Calculated properties

At the r2SCAN meta-GGA level, HfTa3C4 (R-3m) shows a net magnetization of 0.00 μB/atom.
According to r2SCAN meta-GGA, Hf6CO2 (P-31m) has a net magnetization of 0.00 μB/atom.
According to HSE06 hybrid DFT, CdGaSbTe (R3m) has a net magnetization of 0.00 μB/atom.
At the rev-vdW-DF2 level, ReOsC (P63mc) shows a net magnetization of 0.00 μB/atom.
According to r2SCAN+rVV10, Bi4As2S3 (P-3m1) has a net magnetization of 0.00 μB/atom.
According to r2SCAN+U, CuNi3O4 (Cmmm) (remark: the magnetic order is undecided) has a net magnetization of 0.00 μB/atom.
At the r2SCAN meta-GGA level, Pd5AgTe (P4/mmm) shows a net magnetization of 0.00 μB/atom.
According to r2SCAN meta-GGA, TcFe5 (P4/mmm) has a net magnetization of 2.10 μB/atom.
According to r2SCAN meta-GGA, La5Pb3As (P63/mcm) has a net magnetization of 0.00 μB/atom.
At the r2SCAN meta-GGA level, Tm6CoBi2 (P-62m) (remark: 4f moments left out) shows a net magnetization of 0.35 μB/atom.
At the r2SCAN+rVV10 level, MgZn2S3 (Imm2) shows a net magnetization of 0.00 μB/atom.
At the r2SCAN+rVV10 level, Cs2VAs2 (Ibam) (remark: the magnetic order is undecided) shows a net magnetization of 0.00 μB/atom.
According to r2SCAN meta-GGA, LuFe2 (P63/mmc) has a net magnetization of 1.28 μB/atom. When LuFe2 (Fd-3m) is measured, the saturation moment per atom is 0.95 μB (lower end of the range 2.85-3.00 quoted from two earlier measurements).
At the r2SCAN meta-GGA level, Rb2Te3O7 (P-1) shows a net magnetization of 0.00 μB/atom.
According to r2SCAN meta-GGA, La6Ni6P17 (I-43m) has a net magnetization of 0.00 μB/atom.
At the r2SCAN meta-GGA level, LiCd2InSe4 (Cm) shows a net magnetization of 0.00 μB/atom.